With HSE06@PBE, we obtain for fluorite CdF₂ (pressure: 8 GPa) a calculated minimum direct band gap of 5.755 eV. Experimentally, CdF2 (Fm-3m) at ambient pressure has a smallest direct gap of 8.4 eV.
With LDA (VWN), we obtain for FeNbSb half-Heusler a calculated minimum direct band gap of 1.146 eV.
With AM05, we obtain for CdYKN₂ (#115) a calculated minimum direct band gap of 1.278 eV.
With r2SCAN, we obtain for CsSb₂Se₄ (#2) (under biaxial strain of +3% in the (001) plane) a calculated minimum direct band gap of 1.456 eV.
With rVV10, we obtain for SnPb₂I₆ (#164) (under biaxial strain of +1.5% in the (0001) plane) a calculated minimum direct band gap of 1.760 eV.
With PBE, we obtain for KScSn2O6 (P4/mmm) a calculated minimum direct band gap of 1.993 eV.
With PBE+D3(BJ), we obtain for ScSbSe3 (R3m) a calculated minimum direct band gap of 0.797 eV.
Calculations on PbBe3O4 (P-62c) with PBE0@PBE yield a calculated minimum direct band gap of 5.275 eV.